First-principles data

Crystal	Symmetry	Case	Method	Result	observed
BKS2	R-3c	Na incorporated on the K sublattice, 1-in-6 replacement	HSE06	a-axis lattice constant 15.74 Å; unit-cell edge length c 8.423 Å; doped-site bond distance d_avg, averaged over the 9 nearest neighbours 3.291 Å; volume change per atom -2.885 %	-
Ge3Se4	C2/m	-	r2SCAN	a-axis lattice constant 14.50 Å; lattice parameter b 3.759 Å; unit-cell edge length c 6.592 Å; ρ 5.504 g cm⁻³; avg. NN distance r_NN 2.637 Å; cell angle beta (conventional cell) 116.3 °	-
CrNi7	Fm-3m	-	PBEsol	a-axis lattice constant 6.959 Å	-
Pu2C3-type C3Gd2	-	Ba incorporated on the Gd sublattice, 12.5% Ba substitution	PBEsol	a-axis lattice constant 8.367 Å; doped-site bond distance d_avg, averaged over the 9 nearest neighbours 2.886 Å; volume change per atom 5.348 %	-
TiTaCo2Al4	P4mm	Zn substituting for Al (next to 4 Co and 4 Ti), 12.5% Zn	r2SCAN	a-axis lattice constant 3.833 Å; unit-cell edge length c 7.798 Å; doped-site bond distance d_avg, averaged over the 8 nearest neighbours 2.620 Å; volume change per atom -0.439 %	-
BaF4H2O2Te	Pmn21	-	HSE06	a-axis lattice constant 8.338 Å; lattice parameter b 7.138 Å; unit-cell edge length c 4.719 Å; ρ 4.433 g cm⁻³; avg. NN distance r_NN 1.709 Å; closest atom–atom distance 0.974 Å	a = 7.501, b = 8.652, c = 4.214 Å (300 K, X-ray diffraction, on the paper's own axes)
Cr2O6ScV	R3	Mg incorporated on the Cr sublattice (site 1 of 2), 1-in-8 replacement	r2SCAN	a-axis lattice constant 5.074 Å; unit-cell edge length c 13.75 Å; doped-site bond distance d_avg, averaged over the 6 nearest neighbours 2.066 Å; volume change per atom 0.151 %	-
Bi3SbSe3Te3	Cm	-	r²SCAN+D3(BJ)	a-axis lattice constant 7.345 Å; lattice parameter b 4.241 Å; unit-cell edge length c 20.23 Å	-
N2PbTi4Zn	P-6m2	Al incorporated on the Ti sublattice (site 2 of 2), 1-in-16 replacement	r²SCAN+rVV10	a-axis lattice constant 3.085 Å; unit-cell edge length c 13.48 Å; doped-site bond distance d_avg, averaged over the 3 nearest neighbours 1.976 Å; volume change per atom -0.009 %	-
C11b AlCr2	-	Ni incorporated on the Al sublattice, 20% Ni substitution	r2SCAN	a-axis lattice constant 2.917 Å; unit-cell edge length c 8.560 Å; doped-site bond distance d_avg, averaged over the 14 nearest neighbours 2.686 Å; volume change per atom -1.704 %	-
As2PTe3Y6	P-1	-	r2SCAN	a-axis lattice constant 4.175 Å; lattice parameter b 8.547 Å; unit-cell edge length c 9.514 Å	-
Ge2NbSi4W2	Fmm2	Mn incorporated on the Nb sublattice, 1-in-4 replacement	r2SCAN	a-axis lattice constant 4.595 Å; lattice parameter b 4.596 Å; unit-cell edge length c 24.02 Å; doped-site bond distance d_avg, averaged over the 10 nearest neighbours 2.635 Å; volume change per atom -1.633 %	-